Simulation summary

[DFT (r2SCAN)] rhombohedral Co₂NiIn₂ in R3m: volume = 14.9 Å³ per atom
[DFT (LDA)] hexagonal YCuGe in P6₃mc: formation energy = -0.77 eV/atom
[SevenNet-l3i5 (machine-learned potential)] LuAuO2 in P63/mmc: arithmetic mean of the Voigt and Reuss shear moduli = 28.35 GPa, VRH Young's modulus = 78.89 GPa, c11 = 164.9 GPa, c12 = 71.27 GPa, c13 = 100.2 GPa, c33 = 262.6 GPa
[HISS] HfTa2Cu in P4/mmm: density of states N(E) averaged over approximately E_F ± 0.4 eV = 0.717 states/eV per atom, highest zone-center phonon frequency of the computed cell = 186.2 1/cm
[DFT (PBEsol)] cubic TiIrCoAl in F4̄3m: formation energy = -0.81 eV/atom
[DFT (r2SCAN)] tetragonal NbTiGe in I4/mmm: unit cell dimension a = 3.667 angstrom, cell length c = 14.60 angstrom, calculated density = 7.217 g cm⁻³, mean distance to the closest neighbouring atom = 2.652 angstrom, mean separation ⟨d⟩ between niobium and its 5 closest neighbors = 2.689 angstrom
[DFT (PBEsol)] trigonal SrLaCu₂P₂ in P3̄m1, with the lattice vectors of SrLaPt₂P₂: ρλ product along [001] = 171.9 10⁻¹⁶ Ω m²
[hybrid DFT (HSE06)] tetragonal BaHf₂As₂ in I4/mmm (remark: without LO-TO splitting): top zone-centre optical mode = 215 1/cm
[DFT (PBEsol)] zinc blende MgSe: volume = 26.1 Å³ per atom
[hybrid DFT (HSE06)] orthorhombic RuCu₃ in Cmmm: frequency of the lowest Γ-point optical mode (negative values denote imaginary frequencies) = 61.27 1/cm
[hybrid DFT (HSE06)] cubic Ag₃SO₄F in P4̄3m, -3% uniaxial deformation along [110]: calculated minimum direct band gap = 3.713 eV, strain energy per atom = 0.910 meV atom⁻¹, axial stress under uniaxial loading (tensile positive) = -0.701 GPa
[DFT (PBEsol)] MgCd3S2Se2 in Fmm2: volume = 25.8 Å³ per atom
[vdW-DF3-opt2] orthorhombic InS in Fmm2 (remark: without LO-TO splitting): top zone-centre optical mode = 285 1/cm; vs measured: InS (Pnnm): highest zone-centre phonon 317.6 cm⁻¹ (single crystal, 300 K, Raman scattering)
[rev-vdW-DF2] Pt3TeS2Se3 in Cm: density of states N(E) averaged over approximately E_F ± 0.4 eV = 0.233 states/eV per atom
[DFT (r2SCAN)] tetragonal ScInAl₂N₄ in P4̄m2: unit cell dimension a = 3.281 angstrom, cell length c = 9.360 angstrom, calculated density = 4.446 g cm⁻³, mean distance to the closest neighbouring atom = 1.971 angstrom, minimum distance from In to its nearest neighbors = 2.142 angstrom, largest In–ligand distance in the first coordination shell = 2.142 angstrom
[DFT (LDA)] hexagonal ZrV₂C in P6₃/mmc (remark: doubtful: it includes the strain energy of another functional's geometry): formation energy = -0.24 eV/atom
[DFT (r2SCAN)] Cr2FeIr9 in P-3m1: volume = 13.8 Å³ per atom
[DFT (r2SCAN)] hexagonal V₂Rh₃Ir₃ in P6̄m2: density of states N(E) averaged over approximately E_F ± 0.2 eV = 0.476 states/eV per atom
[r2SCAN+D4] tetragonal Ba₂OPo in P4/nmm: volume = 33.1 Å³ per atom
[DFT (PBEsol)] Hf2SnSb3 in P-4m2: formation energy = -0.43 eV/atom
[SevenNet-l3i5 (machine-learned potential)] monoclinic LaBrClI in Pm, +2.25% [100]/[010] shear strain: frequency of the lowest Γ-point optical mode (negative values denote imaginary frequencies) = 49.63 1/cm
[DFT (PBEsol)] monoclinic Pd₃PtSn₄ in Pm (remark: without LO-TO splitting): top zone-centre optical mode = 191 1/cm
[PET-OMAD-S (machine-learned potential)] trigonal LuBiO₂S in P3m1: frequency of the lowest Γ-point optical mode (negative values denote imaginary frequencies) = 81.35 1/cm, average κ_L at 300 K = 3.704 W/m·K, 300 K lattice thermal conductivity (LTC) transverse to the c axis = 4.030 W/m·K, lattice thermal conductivity κ_L along c at 300 K = 3.053 W/m·K, lattice thermal conductivity (κ_xx + κ_yy + κ_zz)/3 at 300 K with one isotope per element = 3.707 W/m·K
[DFT (PBEsol)] tetragonal VPd₂Ni in P4/mmm, with the lattice vectors of VPd₂Au: density of states N(E) averaged over approximately E_F ± 0.2 eV = 1.524 states/eV per atom, Fermi-surface average of v_F = 2.673 10⁵ m/s, highest spin moment of any atom = 0.076 μ_B, degree of spin polarisation around E_F = -9.15 %
[vdW-DF2] HfPdNiGa in F-43m: frequency of the lowest Γ-point optical mode (negative values denote imaginary frequencies) = 81.13 1/cm
[DFT (PBEsol)] orthorhombic InVO₄ in Pnc2: volume = 11.3 Å³ per atom; vs measured: InVO4 (Cmcm): volume 13.53 Å³/atom (diffraction)
[DFT (PBEsol)] orthorhombic BaMg₂SeS₂ in Immm, +3% uniaxial deformation along [001]: frequency of the lowest Γ-point optical mode (negative values denote imaginary frequencies) = 46.80 1/cm, average ε_∞ = 5.543, orientationally averaged refractive index in the long-wavelength limit = 2.354
[PET-MAD-S 1.6 (machine-learned potential)] orthorhombic ZrMoPt₄ in Pmmm: formation energy = -0.69 eV/atom
[PET-OMAD-S (machine-learned potential)] rhombohedral Rb₂LuGaBr₆ in R3̄: frequency of the lowest Γ-point optical mode (negative values denote imaginary frequencies) = 24.28 1/cm
[r2SCAN+rVV10] rhombohedral WTe₂ in R3m: calculated minimum direct band gap = 1.159 eV
[DFT (r2SCAN)] monoclinic Sc₂TaNbSe₈ in C2: formation energy = -1.15 eV/atom
[DFT (PBEsol)] monoclinic MgPb₃Sn₂Te₆ in C2/m, under an applied pressure of 4 GPa: volume = 29.2 Å³ per atom